First-principles data

| Compound | Space group | Case | experimental value | Theory | Remark | Result |
|---|---|---|---|---|---|---|
| V₂SiO₄ | Pmma | - | - | r²SCAN | - | D_calc 4.55 g/cc; cohesion energy 6.19 eV atom⁻¹ |
| SrGe2 | I41/amd | - | SrGe2 (P-3m1): volume = 25.11 Å³/atom (diffraction) | r²SCAN | - | volume 25.4 Å³ per atom |
| (102) FeB-type YPt surface | Pnma | - | - | r²SCAN | - | E_surf 1.29 J m⁻² |
| Sr₃LaCu₂O₈ | Amm2 | - | - | r²SCAN | - | D_calc 5.99 g/cc; signed distance to the hull of all other phases (positive above) 11 meV/atom; cohesion energy 5.11 eV atom⁻¹; Fermi-level density of states 0.17 per eV per atom |
| NaGe₂N₃ | Cmc2₁ | - | - | r²SCAN | - | D_calc 4.78 g/cc; signed distance to the hull of all other phases (positive above) -124 meV/atom; cohesion energy 4.21 eV atom⁻¹ |
| Li3SF | Pm-3m | - | - | EOM-CCSD | - | mean F-center absorption energy (EOM-CCSD) 5.11 eV; photon energy hν of the lowest F-centre band component (EOM-CCSD) 5.11 eV; F-centre absorption band splitting by equation-of-motion CCSD 0.00 eV |
| Cs₁₁La₁₃N₂Se₃S₂₀ | P1 | - | - | r²SCAN | - | B0 39 GPa |
| NaHfTi₂N₄ | R3̄m | - | - | r²SCAN | - | calculated energy gap 0.00 eV |
| FeAlB₂As₄O₁₆ | I4̄ | - | - | r2SCAN+U | - | enthalpy of formation -1.89 eV atom⁻¹ |
| Y2Re3Ir | R-3m | (10-11) surface | - | r²SCAN | - | WF 2.61 eV |
| Ca2CuO2Br | R-3m | - | - | HSE06 | - | enthalpy of formation -2.21 eV atom⁻¹ |
| Sb₇Te | R3̄m | - | - | r2SCAN+rVV10 | - | enthalpy of formation 0.07 eV atom⁻¹ |
| Li10Lu10O19 | C2 | - | - | r2SCAN, harmonic | - | lowest Γ-point optical phonon frequency (r2SCAN, negative if imaginary) 77 cm⁻¹; r2SCAN maximum zone-center phonon frequency without the nonanalytic correction 663 cm⁻¹; min. cell-doubling phonon freq. (r2SCAN, imaginary as negative) 47 cm⁻¹; largest-magnitude imaginary frequency in the r2SCAN phonon spectrum (shown as negative, 0 if none) 0 cm⁻¹; upper limit of the r2SCAN phonon spectrum 684 cm⁻¹; first moment of the normalized r2SCAN phonon density of states 296 cm⁻¹ |
| Sr₃₂Ge₈N₃₁H | P1 | - | - | r2SCANh | - | calculated SOC-corrected band gap 1.46 eV; D_calc 4.85 g/cc; signed distance to the hull of all other phases (positive above) 43 meV/atom |
| Sr₃Al₃Ge₂SbO₁₄ | P321 | - | - | r²SCAN | - | volume 13.1 Å³ per atom |
| BaIn2O4 | Pnma | - | BaIn2O4 (monoclinic, P21/c): band gap = 2.8 eV (powder, diffuse reflectance) | HSE06 | - | calculated energy gap 3.36 eV |
| silver indium ditelluride | I4̄2d | - | formation enthalpy = -123 kJ/mol | HSE06+D3 | - | enthalpy of formation -0.30 eV atom⁻¹ |
| Be₂₄C₉N₄ | P3̄m1 | - | - | HSE06 | - | calculated energy gap 0.00 eV |
| iridium | - | - | shear modulus = 209 GPa (polycrystal, 298 K), Young's modulus = 510 GPa (in tension) | r²SCAN | - | G-modulus 239 GPa; modulus of elasticity in tension 593 GPa |
| NbV2Re6N6 | P63/mmc | rich: N | - | r²SCAN | - | γ (most stable face and termination, N-rich limit) 1.11 J m⁻²; WF of the most easily formed facet in its most stable termination at the nitrogen-rich chemical potential limit 6.28 eV |
| NaPt₂Au₃O₆ | C2/m | - | - | HSEsol | - | magnetization M 0.00 μB per atom |
| molybdic anhydride | P2₁3 | - | - | r²SCAN | - | B0 69 GPa |
| Sr₂AlSbO₆ | Fm3̄m | - | - | r²SCAN | - | signed distance to the hull of all other phases (positive above) -28 meV/atom |
| AgPd₇S₈ | P2/m | - | - | r²SCAN | - | B0 120 GPa |
| NaLa4GaS8 | I-4 | - | - | HSE06 | - | calculated energy gap 1.67 eV |
| strontium carbodiimide | I4/mcm | - | - | HSEsol | - | calculated minimum direct band gap 4.37 eV; calculated SOC-corrected band gap 4.19 eV; D_calc 3.92 g/cc; signed distance to the hull of all other phases (positive above) 36 meV/atom |
| (310) Mg₃ZnTe₄ surface | P4̄3m | - | - | r²SCAN | perhaps lowered by a distortion | E_surf 0.52 J m⁻² |
| K₂ZnSe₂ | Ibam | - | - | G₀W₀@r2SCAN (with r2SCAN's spin-orbit coupling added) | - | minimum vertical band gap from one-shot GW with spin-orbit coupling 3.91 eV; calculated G₀W₀+SOC gap difference Eg(direct) − Eg(fundamental) 0.00 eV |
| Nb2AuN | Cmcm | (010) surface | - | PBEsol | - | WF 4.95 eV |
| zinc-blende magnesium selenide | - | - | band gap = 4.05 eV (zinc blende, 300 K); MgSe (rock salt, Fm-3m): density = 4.21 g/cm³ | HSEsol | - | calculated minimum direct band gap 3.55 eV; calculated SOC-corrected band gap 3.41 eV; D_calc 3.31 g/cc; signed distance to the hull of all other phases (positive above) 32 meV/atom |
| (101̄2) ThRuGaH₂ surface | P6₃/mmc | - | - | r²SCAN | - | WF 3.88 eV |
| BaSr₃Te₂Se₂ | R3m | - | - | r²SCAN | - | magnetization M 0.00 μB per atom |